Computed values

Calculations on PtPd2Ni3Si3 (Pm) (+2% biaxial strain in the (001) plane) with optB88-vdW yield an electronic density of states near the Fermi level (within about 0.2 eV) of 0.256 states/eV per atom, a total energy per atom referenced to zero strain of 5.077 meV/atom and a mean biaxial stress (tension positive) of 2.732 GPa.
With GGA-PBE, we obtain for TiIn (P4/mmm) (remark: without LO-TO splitting) a highest phonon wavenumber at q = 0 (without LO–TO splitting) of 226 cm⁻¹.
With GGA-PBEsol, we obtain for Re3As2S3 (P-62m) a volume of 15.8 Å³/atom.
With GGA-PBEsol, we obtain for a sheet of Sc$_2$Sb$_2$SeS$_2$Te$_3$ a computed min. direct gap of 1.366 eV.
With GGA-PBE, we obtain for TiGeSe$_4$ (P2/m) (lattice parameters set to TiSnSe$_4$ values) a density of states at the Fermi level of 0.428 states/eV per atom.
Calculations on PdPtGeSi (Pm) (under an applied pressure of 5 GPa) with GGA-PBE yield a density of states at the Fermi level of 0.252 states/eV per atom.
Calculations on Al$_2$PAs (Cm) (lattice parameters set to Ga$_2$PAs values) with GGA-PBE (remark: doubtful) yield an effective mass of electrons of 0.33 m_0.
Calculations on CaMgCl$_4$ (C2/m) (ordered, space group C2/m, 67% unlike pairs) with PBE+D3(BJ) yield a density ρ of 2.296 g/cm3 and an average nearest-neighbor distance of 2.552 angstrom.
Calculations on WC-type MoP (biaxially strained by -1% in the (10$\bar{1}$0) plane) with PET-OMAD-S (machine-learned potential) (remark: without LO-TO splitting) yield a highest phonon wavenumber at q = 0 (without LO–TO splitting) of 410 cm⁻¹. In the lab, unstrained MoP (P-6m2) shows a highest zone-centre phonon of 409 cm⁻¹ (single crystal, Raman at room temperature).
With r²SCAN, we obtain for ZrN (P6$_3$/mmc) (biaxially strained by -1% in the (0001) plane) an electronic density of states near the Fermi level (within about 0.2 eV) of 0.272 states/eV per atom.
Calculations on ST12 Ge (+1.2% strain applied along the [110] axis) with Tersoff (force field) yield a volume of 21.9 Å³/atom. Experimentally, unstrained Ge (P43212) has a volume of 20.45 Å³/atom (diffraction).
Calculations on AlSb (F-43m) with DFT-LDA yield a birefringence Δn (n$_e$ − n$_o$) of 0.000.